compound  symmetry  system  method  remark  magnetization M [μ_B/atom]  experiment
CoMnGe  I4mm  -  HSE  doubtful: it relaxed to a cell whose proportions differ from the given one's by over 8%  2.00  CoMnGe (orthorhombic TiNiSi-type, Pnma): saturation moment per atom = 1.287 μB (literature measurement)
MnScAsO  P4/nmm  up-up-down-down magnetic structure  SCAN+rVV10  -  0.00  -
NbMnRuGa  F-43m  -4.5% biaxial strain in the (001) plane, other dimensions held  TM  -  0.22  -
Ni<sub>5</sub>Pt<sub>5</sub>Co<sub>2</sub>  C2/m  -  optPBE-vdW  -  0.71  -
Mn<sub>3</sub>CuSr<sub>2</sub>P<sub>4</sub>  P-4m2  -  GGA-PBEsol  -  0.82  -
LiSc2OsO6  P21/c  +1.5% biaxial strain in the (001) plane, other dimensions held  GGA-PBEsol  -  0.30  -
FePtO3  R-3  -  GGA-PBEsol  not the ground state  0.00  -
Pd<sub>2</sub>GdSi<sub>2</sub>  I4/mmm  -1.5% axial strain in the [001] direction  PBEsol+SOC  -  1.40  -
CuGdSi  P6<sub>3</sub>/mmc  -  mBEEF  -  2.37  CuGdSi (AlB2 type, P6/mmm): saturation moment per atom = 2.3 μB
MnMgO<sub>2</sub>  P2<sub>1</sub>/m  +1.5% shear, axes [100] and [010]  GGA-PBEsol  -  0.00  -
RuCo4Ir3  Pmmm  -  LDA  -  0.39  -
FeMn<sub>3</sub>Hf<sub>2</sub>  R-3m  +1.5% biaxial strain parallel to (10-10)  r²SCAN  -  0.79  -
NiMn2NbO6  P1  -  r2SCAN+rVV10  -  0.10  -
SnRh<sub>2</sub>Np<sub>2</sub>  P4/mbm  +3% axial strain in the [001] direction  HSE  -  1.48  -
Ni<sub>2</sub>MnP  P4/mmm  -  SOGGA11  -  0.00  -
OsLu<sub>2</sub>LiO<sub>6</sub>  P2<sub>1</sub>/c  -  HSE  -  0.30  -